{"formula": "ordered Cd0.6Hg0.4S", "sg": "No. 160", "case": "uniaxial strain ∥ [0001]: -1%", "xc": "SevenNet-l3i5+D3(BJ) (machine-learned potential)", "average volume per atom [Å³ per atom]": 25.5}
{"formula": "Y2Pt2In", "sg": "No. 71", "xc": "PET-OMat-S (machine-learned potential)", "average volume per atom [Å³ per atom]": 22.3}
{"formula": "PdAg", "sg": "P-6m2", "xc": "DFT-PBEsol", "average volume per atom [Å³ per atom]": 15.5}
{"formula": "CsBrF2", "sg": "No. 166", "case": "under biaxial strain of -0.75% in the (0001) plane", "xc": "vdW-DF-C09", "average volume per atom [Å³ per atom]": 22.1}
{"formula": "CaRh2O6", "sg": "No. 162", "xc": "DFT-HSE06", "remark": "doubtful", "average volume per atom [Å³ per atom]": 12.6}
{"formula": "RuPtAl2", "sg": "P4/mmm", "xc": "DFT-r2SCAN", "average volume per atom [Å³ per atom]": 13.6}
{"formula": "NbPtPd4", "sg": "No. 10", "xc": "r2SCAN-L", "average volume per atom [Å³ per atom]": 15.6}
{"formula": "Mg2AgInS4", "sg": "No. 8", "xc": "DFT-r2SCAN", "average volume per atom [Å³ per atom]": 23.5}
{"formula": "CaZn3SSe3", "sg": "No. 156", "xc": "optB88-vdW", "average volume per atom [Å³ per atom]": 25.4}
{"formula": "CaTiO3", "sg": "No. 74", "xc": "DFT-r2SCAN", "average volume per atom [Å³ per atom]": 11.2, "observed": "CaTiO3 (Pnma): volume 11.18 Å³/atom (diffraction)"}
{"formula": "ordered Mg3In0.5Al0.5", "sg": "No. 123", "xc": "DFT-PBEsol", "average volume per atom [Å³ per atom]": 21.4}
{"formula": "V2In", "sg": "I4/mmm", "xc": "PET-MAD-S 1.6 (machine-learned potential)", "average volume per atom [Å³ per atom]": 15.8}
{"formula": "CuGa2AsSe2", "sg": "No. 119", "xc": "r2SCAN+D3(BJ)", "average volume per atom [Å³ per atom]": 21.8}
{"formula": "RuCuAl6", "sg": "Cmmm", "xc": "DFT-r2SCAN", "average volume per atom [Å³ per atom]": 14.8}
{"formula": "ordered SrSe0.2S0.6Te0.2", "sg": "No. 8", "xc": "BEEF-vdW", "average volume per atom [Å³ per atom]": 31.1}
{"formula": "HfV2In4", "sg": "No. 139", "xc": "DFT-r2SCAN", "average volume per atom [Å³ per atom]": 19.2}
{"formula": "Mo4Cu", "sg": "P-1", "xc": "PET-OMAD-S (machine-learned potential)", "average volume per atom [Å³ per atom]": 14.7}
{"formula": "CuInS2", "sg": "No. 156", "xc": "vdW-DF2", "average volume per atom [Å³ per atom]": 24.0, "observed": "CuInS2 (I-42d): volume 21.04 Å³/atom (diffraction)"}
{"formula": "PtO", "sg": "No. 131", "xc": "vdW-DF3-opt1", "average volume per atom [Å³ per atom]": 12.8, "observed": "volume 12.34 Å³/atom (diffraction)"}
{"formula": "Pt3Au6ZnHg2", "sg": "No. 35", "case": "under biaxial strain of +1% in the (100) plane", "xc": "DFT-r2SCAN", "average volume per atom [Å³ per atom]": 17.3}
{"formula": "Ag2CdSiSSe3", "sg": "Cm", "case": "+1% biaxial strain in the (001) plane", "xc": "DFT-PBEsol", "average volume per atom [Å³ per atom]": 24.1}
{"formula": "SrBi2Sc2O7", "sg": "No. 155", "xc": "DFT-r2SCAN", "average volume per atom [Å³ per atom]": 18.7}
{"formula": "ordered PtSe1.2Te0.8", "sg": "No. 156", "xc": "r2SCAN+D3(BJ)", "average volume per atom [Å³ per atom]": 22.1}
{"formula": "SrGa2Se2Te2", "sg": "Cccm", "xc": "DFT-PBEsol", "average volume per atom [Å³ per atom]": 29.3}